How well do first-principles methods describe C2H3ClCuN (Pnma)?

Volume: lab: 13.11 Å³/atom (diffraction) | calculated: r2SCAN+rVV10 12.05 Å³/atom